formula & space group & system & theory & volume [Å³/atom] & measured \\
\hline
NiCuIn$_{2}$Bi$_{4}$ intermetallic & No. 156 & - & PET-OMat-S (machine-learned potential) & 27 & - \\
CaTl$_{2}$Se$_{2}$O$_{8}$ & No. 166 & - & PBEsol & 16 & - \\
Zr$_{6}$GeSb & No. 200 & - & LDA & 20 & - \\
AgAl$_{5}$ intermetallic & No. 164 & - & MS-PBEl & 17 & - \\
ordered Mg$_{0.8}$Zn$_{0.2}$Se$_{0.4}$Te$_{0.6}$ & No. 8 & - & r2SCAN & 30 & - \\
platinum silicide (Pt$_{3}$Si) & No. 221 & - & SCAN & 14 & - \\
Kr (krypton) & No. 194 & P = 0.5 GPa & LDA & 35 & - \\
bromoform (CHBr3) & P63 & at 3 GPa & r2SCAN+D3(BJ) & 20 & - \\
C$_{5}$H$_{4}$F$_{2}$OS$_{2}$ & No. 15 & - & SevenNet-0+D3(BJ) (machine-learned potential) & 12 & - \\
SnO (stannous oxide) & No. 31 & - & r2SCAN+D3(BJ) & 19 & SnO (P4/nmm): volume 17.48 Å³/atom (diffraction) \\
lanthanum palladium gallium silicide (La$_{2}$Pd$_{4}$Ga$_{3}$Si) & No. 115 & - & SevenNet-0 (machine-learned potential) & 20 & - \\
BaPb2Te3 & P-3m1 & - & r2SCAN & 38 & - \\